Calculated properties

Q: What does r²SCAN give for Sn2(AsO4)(PO4)(OH)2·2H2O (space group #1)?
A: The electronic permittivity by r2SCAN is 2.67.

When CaIrO3 (Cmcm) is measured, the saturation moment per atom is 0.008 μB (polycrystal, 5 K, SQUID magnetometry).
Task: estimate the r²SCAN result for CaIrO3 (space group R-3) (remark: the magnetic order is undecided).
Answer: net magnetic moment 0.00 μB/atom